Q: What does PET-MAD-S 1.6 (machine-learned potential) give for AgBeN (P21/c) (remark: without LO-TO splitting)?
A: The maximum zone-center phonon frequency (no LO-TO splitting) is 934 cm⁻¹.

Task: estimate the PET-MAD-S 1.6 (machine-learned potential) result for Y₂O₃ (R-3c, rhombohedral).
Answer: average volume per atom 14.6 A^3/atom
Experiment gives Y2O3 (Ia-3) a volume of 14.90 Å³/atom (295 K, diffraction).

Q: What does DFT (PBE) give for Pr₁₂Ni₆Pb (Im-3, cubic)?
A: The formation energy is -0.27 eV per atom.

Q: What does DFT (PBE) give for K₂RuCl₃Br₃ (R3m, rhombohedral) (+3% (0001) biaxial strain)?
A: The mean density of states in a window of roughly ±0.2 eV centred on E_F is 0.666 states/eV per atom, the spin polarization near the Fermi level is -99.99 %, the maximum site-projected spin moment is 1.429 μB, the ΔE vs. the undeformed cell is 2.769 meV per atom and the avg. in-plane stress (+ = tension) is 0.507 GPa.

Q: What does DFT-LDA give for CdSc₂O₄ (Fd-3m, cubic) (remark: doubtful)?
A: The hole effective mass (harmonic mean over directions) is 0.854 m_e.

Task: estimate the PET-OMAD-S (machine-learned potential) result for AlCu (P4/mmm) (-2% biaxial strain in the (110) plane) (remark: doubtful: it relaxed to a cell whose proportions differ from the given one's by over 8%).
Answer: average volume per atom 12.7 A^3/atom
As measured, unstrained AlCu (C2/m) has a volume of 14.03 Å³/atom (diffraction).

Task: estimate the DFT (PBEsol) result for MgZnSiO₄ (Imma, orthorhombic) (-1.6% (001) biaxial strain).
Answer: ΔE vs. the undeformed cell 3.625 meV per atom and avg. in-plane stress (+ = tension) -3.537 GPa

Task: estimate the PBE+D3(BJ) result for BiS₂ (C2/m, monoclinic).
Answer: average volume per atom 23.2 A^3/atom